DFT results

- CaGaO₆SbSr (I4̄, no. 82): DFT-PBEsol (remark: doubtful) hole mass (harmonic mean over directions) 1.455 m_e
- Pt2Mo-type Ni₂V (Immm, no. 71), uniaxial strain ∥ [100]: +2%: MEAM (force field) volume 12 Å³ per atom [measured: unstrained Ni2V (Immm): volume = 11.57 Å³/atom (diffraction)]
- FeLa₂O₆V (P2₁/c, no. 14): PBE+U lattice constant a 5.574 Å, lattice constant b 5.679 Å, lattice constant c 9.690 Å, β of the conventional cell 125.1 °
- O₆V₂Zn (C2, no. 5), (001) plane strained biaxially by +2.25%, remaining dimensions unchanged: DFT-PBE hole mass (harmonic mean over directions) 2.430 m_e
- NbO₄Y (P4̄m2, no. 115): DFT-PBEsol (remark: doubtful) mean electron effective mass 0.59 electron masses
- InTe (R3m, no. 160): r2SCAN+D3(BJ) volume 36 Å³ per atom [measured: InTe (Fm-3m): volume = 29.22 Å³/atom (diffraction)]
- LaFeNi4 (P-6m2): DFT-r2SCAN density of states within about 0.2 eV of the Fermi level 0.701 states/eV per atom, spin polarisation near the Fermi level -53.49 %, largest spin moment on one atom 2.909 μB [measured: LaFeNi4 (alloy, P6/mmm): ordered moment = 2.11 μB (for Fe, 20 K, neutron powder diffraction)]
- zincblende AlP (F4̄3m, no. 216), uniaxial strain ∥ [110]: -1.5%: GFN1-xTB (tight binding) (remark: without LO-TO splitting) highest zone-center phonon frequency 378 cm⁻¹ [measured: unstrained AlP (zincblende, F-43m): zone-centre TO phonon = 54.5 meV, or 440 cm⁻¹]
- Zn4GeSiO8 (P3m1): DFT (LDA) mean electron effective mass 0.29 electron masses
- ZrTiH2 (Pmmm), +2% uniaxial strain along [010]: RPBE density of states within about 0.2 eV of the Fermi level 0.616 states/eV per atom, mean Fermi velocity 2.719 10⁵ m/s, energy relative to the unstrained cell 1.832 meV/atom, uniaxial stress, positive in tension 2.253 GPa
- ordered Ga₀.₅Al₀.₅P₀.₂₅Sb₀.₇₅ (Pm, no. 6): DFT-PBEsol volume 27 Å³ per atom
- AgSb₃ (Pm3̄m, no. 221): DFT-PBE formation energy 0.3 eV per atom
- GeNiPt₃Si₃ (Pm, no. 6), +3% uniaxial deformation along [001], cell otherwise fixed: DFT (LDA) density of states within about 0.2 eV of the Fermi level 0.314 states/eV per atom
- ClCu₃S₃Te (R3m, no. 160), biaxial ε_∥ = -0.5%, (112̄0) plane: HSEsol calculated smallest direct gap 1.881 eV
- Al2ScLuO6 (P3m1): SevenNet-l3i5 (machine-learned potential) volume 12 Å³ per atom
- BaO₆PbSn₂ (P4/mmm, no. 123): SevenNet-l3i5 (machine-learned potential) elastic constant C44 80.20 GPa
- CO₆Si₂ (C2, no. 5), uniaxial strain ∥ [010]: +1%: HSE06@PBE calculated smallest direct gap 8.184 eV
- Mn2PtNi (Pmmm): LDA (VWN) net magnetic moment 2.1 μB per atom
- ordered Hg₀.₅Zn₀.₅Se (P3m1, no. 156), uniaxial strain ∥ [11̄00]: -2.4%: Stillinger-Weber (force field) volume 25 Å³ per atom
- marcasite FeS₂ (Pnnm, no. 58), biaxial ε_∥ = +1%, (001) plane: DFT-PBEsol mean electron effective mass 1.47 electron masses
- ordered Hf₀.₂₅Zr₀.₂₅Ti₀.₅Si (Pm, no. 6), (001) plane strained biaxially by +3.6%, remaining dimensions unchanged: SevenNet-0 (machine-learned potential) energy relative to the unstrained cell 40.95 meV/atom, mean in-plane stress, positive in tension 10.30 GPa
- ordered Sn₀.₂Si₀.₈C (R3m, no. 160): GFN1-xTB (tight binding) elastic constant C13 81.31 GPa, elastic constant C33 421.2 GPa, elastic constant C44 92.91 GPa, Poisson's ratio (Hill average) 0.246, Vickers hardness (empirical estimate) 18.41 GPa, longitudinal speed of sound in a polycrystal 9.345 km/s
- PtTe₂ (P3̄m1, no. 164): DFT (LDA) density of states within about 0.2 eV of the Fermi level 0.428 states/eV per atom
- GeLuNbO₈Si (I4̄m2, no. 119), pressure: 2 GPa: DFT-PBE lattice constant a 6.714 Å, lattice constant c 6.110 Å, density 5.987 g/cm³, mean distance to the nearest neighbour 1.771 Å, shortest distance from Si to its first shell of neighbours 1.638 Å, longest distance from Si to its first shell of neighbours 1.638 Å
- CrF₆Rb₂ (Fm3̄m, no. 225), biaxial ε_∥ = +3%, (001) plane: MACE-MPA-0 (machine-learned potential) volume 21 Å³ per atom [measured: unstrained CrF6Rb2 (Fm-3m): volume = 17.20 Å³/atom (diffraction)]
- CFeIrTe (Pmn2₁, no. 31): revPBE (remark: doubtful: it includes the strain energy of another functional's geometry) formation energy 0.5 eV per atom
- Hf2ZrTiO8 (Pmm2): DFT-PBEsol longest distance from O to its first shell of neighbours 2.592 Å
- ordered NaTa₀.₅Nb₀.₅O₃ (C2/c, no. 15): DFT-PBE mean distance from the Na site to its 4 nearest neighbours 2.355 Å
- B₂NP (Cmm2, no. 35), pressure: 6 GPa: PET-OMAD-S+D3(BJ) (machine-learned potential) lowest optical phonon at the zone centre (negative if imaginary) -115.8 cm⁻¹
- SnPtS3Se (P3m1), +1.6% biaxial strain in the (0001) plane, other dimensions held: HSE06@PBE calculated band gap 1.1 eV
- AsClNNa (R3m, no. 160): PET-MAD-S 1.6 (machine-learned potential) elastic constant C11 24.26 GPa, elastic constant C12 134.5 GPa, elastic constant C13 31.07 GPa, elastic constant C33 105.2 GPa, elastic constant C44 35.99 GPa
- WS2, sheet, +1.5% biaxial strain in its plane: DFT-PBE ionization potential 5.5 eV